Computed values

PdGa3 in Pnma, no. 62 by r²SCAN → plasma frequency 5.60 eV, rms Fermi velocity 8.23 ×10⁵ m/s, resistivity times mean free path 13.8 ×10⁻¹⁶ Ω m², lowest plasma frequency 5.39 eV, highest plasma frequency 5.83 eV, resistivity times mean free path along best axis 13.2 ×10⁻¹⁶ Ω m²
LiTl2TiBr6 in C2/m, no. 12 by r²SCAN+U+rVV10 shifted to the HSE06 gap → calculated onset above band gap 1.03 eV, onset of direct absorption at 10 per μm 3.69 eV, direct absorption at 589 nm 0.00 per μm, efficiency of an ideal solar cell 0.5 μm thick by direct absorption 2.5 %
TiIrGa2 in Cmcm, no. 63 by r²SCAN → resistivity times mean free path along worst axis 28.7 ×10⁻¹⁶ Ω m²
YSc4Ru5 in P4/mmm by r²SCAN → permittivity at 633 nm (ε1) 3.7, permittivity at 633 nm (ε2) 8.9
Y2Ni2Zn in C2/c, no. 15 by r²SCAN → field gradient Vzz (Zn) -3.67 ×10²¹ V/m², field gradient's asymmetry (Zn) 0.28, quadrupole coupling size (Zn) 10.8 MHz, highest NQR line (Zn) 3.20 MHz
La2MgGa6 in P-3m1, no. 164 by r²SCAN → mean Bader charge (La) 1.35 e, mean Bader charge (Mg) 1.49 e, mean Bader charge (Ga) -0.70 e
Na3ScBr6 in P-31c, no. 163 by r²SCAN+rVV10 → distance to the next valence band 0.00 eV
Ba4Cr2TaS9 in P321, no. 150 by HSE → calculated band gap 1.18 eV
C3H7N3O4S in P21/c, no. 14 by r²SCAN+rVV10 → volume 9.0 Å³ per atom; vs measured: volume 9.39 Å³/atom (130 K, diffraction)
NbW3S8 in Pmm2, no. 25 by r²SCAN+rVV10 → bulk modulus 61 GPa
Gd(CO3)F in P-62m, no. 189 by r²SCAN shifted to the HSE06 gap → refractive index at 589 nm (across c) 1.68, refractive index at 589 nm (along c) 1.76
Cs8Ir3O8 in C2/m, no. 12 by r²SCAN+rVV10 → nearest neighbours (Ir–O) 1.83 Å, nearest neighbours (Cs–O) 2.93 Å